Simulation summary

monoclinic Sn3Ge3SeS2Te3 [Cm, monoclinic] by HSE06@PBE -> calculated lowest direct band-gap energy E_dir 0.276 eV
Al2AsSb [R3m] by WC -> calculated lowest direct band-gap energy E_dir 0.559 eV
tetragonal silicon disulfide (1 1 0) surface, thickness t = 10.0 Å by PBEsol -> calculated lowest direct band-gap energy E_dir 2.459 eV
KLi2PS4 [I-42m] by HSE06@PBE -> calculated lowest direct band-gap energy E_dir 3.590 eV
hexagonal indium(III) nitride by B3LYP -> calculated lowest direct band-gap energy E_dir 0.923 eV; vs measured: band gap 0.7 eV (photoluminescence)
Cd2ZnSTe2 [Cm] by PBE0@PBE -> calculated lowest direct band-gap energy E_dir 2.079 eV
Al2PAs [Cm], (010) surface, 9.9 Å film by PBEsol -> calculated lowest direct band-gap energy E_dir 1.105 eV
1T-PtSe2 [P-3m1], sheet, 2 layers by LDA -> calculated lowest direct band-gap energy E_dir 0.743 eV
CdZnS2 [R3m], (11-20) surface, 9.8 Å film by LDA -> calculated lowest direct band-gap energy E_dir 1.854 eV
rhombohedral ordered Ge0.75Si0.25 (11-20) surface [R3m, rhombohedral], 5.9 Å layer with hydrogen surface passivation by HSE06@PBE -> calculated lowest direct band-gap energy E_dir 2.110 eV
orthorhombic BiSI (bismuth sulfide iodide) [Pnma, orthorhombic], (0 1 0) face, thickness t = 6.2 Å by PW91 -> calculated lowest direct band-gap energy E_dir 1.605 eV; vs measured: bulk BiSI (Pnma): smallest direct gap 1.63 eV (room-temperature photoluminescence peak)
monoclinic SnSSe [C2/m, monoclinic], 2D sheet, N = 2 layers by r2SCAN+rVV10 -> calculated lowest direct band-gap energy E_dir 1.141 eV
rock-salt AgCl [Fm-3m], (001) surface, 21.8 Å film by PBE0@PBE -> calculated lowest direct band-gap energy E_dir 4.575 eV; vs measured: bulk AgCl (Fm-3m): smallest direct gap 5.1 eV (roughly, at an unstated temperature, from the absorption edge)
2H-tungsten disulphide [P6_3/mmc, hexagonal], 2D sheet, 1 monolayer by HSE06@PBE -> calculated lowest direct band-gap energy E_dir 2.351 eV; vs measured: bulk WS2 (P63/mmc): smallest direct gap 1.97 eV (spectroscopic ellipsometry)
rhombohedral Sb2SSeTe [R3m, rhombohedral] by HSE06@PBE -> calculated lowest direct band-gap energy E_dir 0.647 eV
cubic SnSe2 (tin(IV) selenide) [Fd-3m, cubic] by revPBE -> calculated lowest direct band-gap energy E_dir 0.584 eV; vs measured: SnSe2 (CdI2 type, P-3m1): smallest direct gap 1.62 eV (single crystal, 300 K, forbidden direct transitions, optical absorption edge)
rhombohedral MgSnSSe (11-20) surface [R3m, rhombohedral], thickness t = 7.8 Å by HSEsol -> calculated lowest direct band-gap energy E_dir 1.957 eV
trigonal ZrS2 (zirconium(IV) sulfide) [P-3m1, trigonal] by PBEsol -> calculated lowest direct band-gap energy E_dir 1.351 eV
CdI2-type germanium diiodide, 2D sheet, 1 monolayer by PBE -> calculated lowest direct band-gap energy E_dir 2.551 eV; vs measured: bulk GeI2 (P-3m1): band gap 2.59 eV (optical measurement)
trigonal InAlAsP (11-20) surface [P3m1, trigonal], thickness t = 8.2 Å by HSE06@PBE -> calculated lowest direct band-gap energy E_dir 2.412 eV
triclinic BiInI2Br4 [P1, triclinic], 2D sheet, N = 3 layers by PBE0@PBE -> calculated lowest direct band-gap energy E_dir 3.742 eV
In3TeSeS [Cm] by HSE06 -> calculated lowest direct band-gap energy E_dir 0.982 eV
zincblende Si0.5Ge0.5 (1 1 0) surface, 9.8 Å layer with hydrogen surface passivation by optB88-vdW -> calculated lowest direct band-gap energy E_dir 1.222 eV
3R-molybdenum(IV) sulfide, 2D sheet, N = 3 layers by LDA -> calculated lowest direct band-gap energy E_dir 1.636 eV
vacancy-ordered double perovskite cesium hexachlorostannate(IV) [Fm-3m, cubic], (1 1 0) face, thickness t = 3.7 Å by PBEsol+D3(BJ) -> calculated lowest direct band-gap energy E_dir 3.108 eV; vs measured: bulk Cs2SnCl6 (vacancy-ordered double perovskite, Fm-3m): band gap 3.9 eV
tetragonal ordered Hf0.5Ti0.5O2 (1 0 0) surface [P-42_1m, tetragonal], thickness t = 9.5 Å by HSEsol -> calculated lowest direct band-gap energy E_dir 4.545 eV
orthorhombic ordered ZnS0.5Se0.5 (0 1 0) surface [Pmc2_1, orthorhombic], thickness t = 6.7 Å by PBE0@PBE (remark: doubtful: differences from other cells or methods may come from unequal k-meshes, smearings or other settings) -> calculated lowest direct band-gap energy E_dir 3.649 eV
B1 zinc(II) oxide (0 0 1) surface, thickness t = 10.8 Å by LDA -> calculated lowest direct band-gap energy E_dir 1.974 eV; vs measured: bulk ZnO (wurtzite, P63mc): band gap 3.2 eV
trigonal SnGeSi4 (11-20) surface [P3m1, trigonal], 6.1 Å layer with hydrogen surface passivation by PBE -> calculated lowest direct band-gap energy E_dir 1.459 eV
ZnInAlO4 [R3m], (11-20) surface, 8.2 Å film by PBEsol -> calculated lowest direct band-gap energy E_dir 1.670 eV
monoclinic ordered AlP0.25As0.75 [Cm, monoclinic] by HSE06@PBE -> calculated lowest direct band-gap energy E_dir 2.439 eV
rhombohedral CaCl2 (calcium chloride) [R-3m, rhombohedral], 2D sheet, N = 5 layers by LDA -> calculated lowest direct band-gap energy E_dir 5.290 eV; vs measured: bulk CaCl2 (Pnnm): band gap 10.5 eV (single crystal, XPS and quantum yield)